Computed values

| Compound | Symmetry | System | Functional | Remark | Cell volume per atom [A^3/atom] | experiment |
|---|---|---|---|---|---|---|
| CrLiS2 | C2/m, no. 12 | +0.5% [001] uniaxial strain | DFT-PBEsol | - | 15.0 | unstrained CrLiS2 (P-3m1): volume = 15.57 Å³/atom (diffraction) |
| Ga8P5N2Sb | R3m | - | PW91 | - | 19.9 | - |
| HfZrNiSi2 | I-4m2 | - | SevenNet-l3i5 (machine-learned potential) | - | 16.9 | - |
| CaHfMoO6 | P312, no. 149 | - | DFT-PBEsol | - | 13.2 | - |
| ordered Ba0.75Ca0.25MnO3 | P-3m1, no. 164 | - | DFT-PBE | not the ground state | 12.8 | - |
| ZrSi3Ge4 | Pmm2 | - | PET-OMAD-S (machine-learned potential) | - | 23.0 | - |
| B1 CTi | - | - | DFT-PBE | - | 10.2 | volume = 10.13 Å³/atom (diffraction) |
| PtS4Se2Sn2 | P3m1, no. 156 | under 1 GPa | PBE+D3(BJ) | - | 21.0 | - |
| HfMoN3Ti | Imm2, no. 44 | - | SevenNet-0 (machine-learned potential) | - | 10.5 | - |
| In | I4/mmm | - | DFT-PBEsol | - | 25.6 | volume = 26.14 Å³/atom (diffraction) |
| shcherbinaite (O5V2) | - | (100) biaxial strain, ε = +3% | SevenNet-0 (machine-learned potential) | doubtful: it relaxed to a cell whose proportions differ from the given one's by over 8% | 15.1 | unstrained O5V2 (Pmmn): volume = 12.91 Å³/atom (diffraction) |
| hexagonal diamond Sn | - | - | DFT-PBEsol | - | 34.7 | Sn (I41/amd): volume = 27.06 Å³/atom (298 K, diffraction) |
| CdClHgP | Pmm2, no. 25 | (010) biaxial strain, ε = +2.4% | DFT-PBE | - | 30.8 | - |
| Cd3Al2Si3C2 | P-6m2 | at 3 GPa | DFT-r2SCAN | - | 17.3 | - |
| 21R-SiC | R3m | - | Tersoff (force field) | - | 9.8 | SiC (P3m1): volume = 10.34 Å³/atom (diffraction) |
| CN4Si2 | Aea2, no. 41 | (001) biaxial strain, ε = +1.2% | MACE-MPA-0 (machine-learned potential) | - | 13.9 | - |
| BCoPd | Fmmm, no. 69 | - | PET-OMat-S (machine-learned potential) | - | 10.5 | - |
| L12 Fe3Ni | - | - | EAM (force field) | - | 10.6 | - |
| LiMgAuSn | F-43m | - | vdW-DF-cx | - | 18.6 | volume = 16.89 Å³/atom (diffraction) |
| Bi5GaIn5Sb | Pmm2, no. 25 | -1% [010] uniaxial strain | PBE+D3(BJ) | - | 28.4 | - |
| C2SiTa | R3m, no. 160 | - | PET-OMat-S (machine-learned potential) | - | 12.4 | - |
| CSn7 | P-43m, no. 215 | - | DFT-PBE | - | 30.8 | - |
| IrNiSi | F-43m, no. 216 | - | MACE-MPA-0 (machine-learned potential) | - | 14.3 | - |
| Ni8SiGe7 | Pm | +0.8% biaxial strain in the (001) plane | DFT-PBEsol | - | 13.1 | - |